Calculated properties

Q: What does HSE06@PBE give for 2H-MoTe2 in P63/mmc (+1% biaxial strain in the (0001) plane)?
A: The computed minimum direct energy gap is 1.442 eV.
As measured, unstrained MoTe2 (P63/mmc) has a smallest direct gap of 1.06 eV (spectroscopic ellipsometry).

Task: estimate the r2SCAN+D3(BJ) result for BrF3 in Cmc2_1, #36 (remark: doubtful).
Answer: average volume per atom 15.1 A^3/atom
Experiment gives BrF3 (Cmc21) a volume of 16.07 Å³/atom (diffraction).

Q: What does DFT (PBE) give for Ba3GeO5 in I4/mcm (+0.5% biaxial strain in the (001) plane)?
A: The lattice strain perpendicular to the (001) planes is -0.486 %.

Task: estimate the r2SCAN meta-GGA result for Ga2PBi in R3m, #160 (-3% strain applied along the [0001] axis).
Answer: density of states within about 0.2 eV of the Fermi energy 0.110 states/eV per atom

Task: estimate the PET-OMAD-S (machine-learned potential) result for Si2N2O in Cmc2_1, #36 (under an applied pressure of 10 GPa).
Answer: average volume per atom 10.8 A^3/atom
Experiment gives Si2N2O (Cmc21) at ambient pressure a volume of 11.82 Å³/atom (diffraction).

Task: estimate the DFT-LDA result for VCoSi in Pnma, #62 ([001], [010] shear strain component = +2.25%).
Answer: density of states within about 0.4 eV of the Fermi energy 0.759 states/eV per atom

Q: What does DFT (PBEsol) give for NbSF2 in P4/mmm, #123?
A: The density of states within about 0.2 eV of the Fermi energy is 0.458 states/eV per atom and the average band velocity magnitude at EF is 5.036 10⁵ m/s.

Q: What does DFT-LDA give for Pb2ZrTiO6 in P4mm, #99?
A: The average volume per atom is 13.1 A^3/atom.

Q: What does rev-vdW-DF2 give for Ge3Si in R3m?
A: The average volume per atom is 23.0 A^3/atom.

Task: estimate the DFT (PBEsol) result for a sheet of HfZrTiSe6 (+0.75% biaxial strain in its plane).
Answer: ionization potential 5.36 eV

Q: What does DFT (PBE) give for Cu2Mn2AsSb in P2_1/m, #11 (-4.5% strain applied along the [100] axis)?
A: The density of states within about 0.4 eV of the Fermi energy is 0.566 states/eV per atom, the spin polarisation near the Fermi level is -31.86 %, the highest spin magnetic moment among all atomic sites is 3.519 μB, the strain energy is 10.48 meV per atom and the stress along the uniaxial loading direction (positive for tension) is -4.630 GPa.

Task: estimate the r2SCAN meta-GGA result for Fe3Si in Pm-3m, #221.
Answer: density of states within about 0.2 eV of the Fermi energy 0.596 states/eV per atom, average band velocity magnitude at EF 3.907 10⁵ m/s, spin polarisation near the Fermi level -2.15 % and highest spin magnetic moment among all atomic sites 2.477 μB
In the lab, Fe3Si (DO3, Fm-3m) shows an ordered moment of 2.2 μB (for Fe, Fe [B] site, 8 Fe neighbours).

Task: estimate the DFT (PBE) result for CuFe5Se6 in P-3m1 (-3% uniaxial strain along [11-20]).
Answer: computed band gap Eg 0.00 eV

Task: estimate the DFT-LDA result for Nb2RhGa in Pmmm, #47.
Answer: density of states within about 0.2 eV of the Fermi energy 0.610 states/eV per atom and average band velocity magnitude at EF 4.856 10⁵ m/s

Task: estimate the DFT-LDA result for α-SnS in Pnma.
Answer: average volume per atom 22.6 A^3/atom
As measured, it has a volume of 24.54 Å³/atom (diffraction).

Q: What does MACE-MPA-0 (machine-learned potential) give for TiSi2C2Sn in P3m1, #156?
A: The wavenumber of the lowest-lying optical phonon at the Brillouin zone centre (negative if imaginary) is -82.04 cm^-1.

Q: What does DFT (PBE) give for MnZn2Te3 in Cm, #8?
A: The magnetic moment per atom is 0.00 μ_B/atom.

Q: What does PBE+D3(BJ) give for ScTaSe2Te2 in P-6m2, #187?
A: The density of states within about 0.2 eV of the Fermi energy is 0.890 states/eV per atom.

Q: What does vdW-DF-cx give for La2MnFeO6 in P4/mmm, #123?
A: The magnetic moment per atom is 0.64 μ_B/atom.

Task: estimate the GFN1-xTB (tight binding) result for rhombohedral graphite (C) in R-3m, #166 (+1% isotropic strain within the (0001) plane).
Answer: computed band gap Eg 0.00 eV
In the lab, unstrained C (diamond, Fd-3m) shows a band gap of 5.4 eV (300 K).

Task: estimate the LAK result for Ga2AlBP4 in Cm, #8.
Answer: mh* (harmonic average over directions) 0.291 m_0

Task: estimate the DFT (PBE) result for Mg3PSb in P3m1, #156.
Answer: mh* (harmonic average over directions) 0.258 m_0

Task: estimate the WC result for CsPbClBr2 in P4/mmm, #123 (under an applied pressure of 2 GPa).
Answer: average volume per atom 36.6 A^3/atom

Task: estimate the PBEsol+U result for BaZnOS in Cmcm, #63.
Answer: average volume per atom 18.9 A^3/atom
In the lab, it shows a volume of 19.47 Å³/atom (240 K, diffraction).

Q: What does rVV10 give for Sn2AsBr in Amm2 (at 0.5 GPa) (remark: doubtful)?
A: The density of states within about 0.2 eV of the Fermi energy is 0.136 states/eV per atom.

Q: What does DFT (PBE) give for Ba2SrTi3O9 in Pm, #6 (-0.8% isotropic strain within the (001) plane)?
A: The average volume per atom is 13.1 A^3/atom.

Q: What does DFT (PBEsol) give for hexagonal close-packed La?
A: The average band velocity magnitude at EF is 3.585 10⁵ m/s.

Q: What does r2SCAN meta-GGA give for RbK2Mn3F9 in P6_3/mmc, #194?
A: The computed gap between occupied and unoccupied bands at the sampled k-points (may overestimate the band gap, reported as 0 below 0.1 eV) is 3.39 eV.

Task: estimate the DFT (PBE) result for Cr2NbMoN4 in P3m1, #156 (+1.5% isotropic strain within the (0001) plane).
Answer: density of states within about 0.2 eV of the Fermi energy 0.520 states/eV per atom

Task: estimate the r2SCAN meta-GGA result for TaAl in P-6m2.
Answer: wavenumber of the lowest-lying optical phonon at the Brillouin zone centre (negative if imaginary) 175.9 cm^-1

Task: estimate the PET-OMAD-S+D3(BJ) (machine-learned potential) result for bismuthinite (Bi2S3) in Pnma.
Answer: average volume per atom 22.9 A^3/atom
When Bi2S3 (Pnma) is measured, the volume is 25.35 Å³/atom (diffraction).

Task: estimate the RPBE result for L12 LaPd3 in Pm-3m, #221.
Answer: average volume per atom 19.6 A^3/atom
When it is measured, the volume is 18.85 Å³/atom (diffraction).